DFT results

Within DFT-r2SCAN, triclinic CaTi2C14S4 (space group P-1) is found to have a formation energy from the elements of -0.57 eV atom⁻¹.

trigonal MnS2 (space group P-3m1) was studied in r2SCAN+rVV10, where its atomic volume equals 18.2 Å³ per atom. Experimentally, MnS2 (Pa-3) has a volume of 18.76 Å³/atom (diffraction).

Within r2SCAN+rVV10, monoclinic RuVO5 (space group P2_1/c) is found to have a magnetic moment per atom of 0.00 μB per atom.

Y2Pt3Si (space group Cm) was studied in DFT-r2SCAN, where its magnetic moment per atom equals 0.00 μB per atom.

A (10-10)-oriented surface of trigonal CrRu3Si2 (space group P-3m1) was studied in DFT-r2SCAN, where its vacuum work function equals 4.44 eV.

Within DFT-r2SCAN, orthorhombic Ce2ReN3 (space group Immm) is found to have a bulk modulus B of 204 GPa.

rhombohedral Co4Ga (space group R-3m) was studied in DFT-r2SCAN, where its magnetic moment per atom equals 1.42 μB per atom.

Within PET-MAD, harmonic, on a structure that the potential relaxed and DFT didn't, GaC3N5 (space group Pmmn) is found to have a lowest zone-center optical phonon frequency (MLIP, imaginary shown as negative) of 23 1/cm, an ω_max(Γ) (MLIP, no LO-TO splitting) of 1656 1/cm, a lowest cell-doubling zone-boundary phonon frequency (MLIP, imaginary modes shown as negative) of 8 1/cm, a frequency of the most unstable phonon mode with a machine-learned interatomic potential (negative, or 0 if all modes are stable) of 0 1/cm, a highest phonon wavenumber calculated with a machine-learning force field of 1670 1/cm and a first moment of the normalised phonon DOS from a machine-learned potential of 726 1/cm.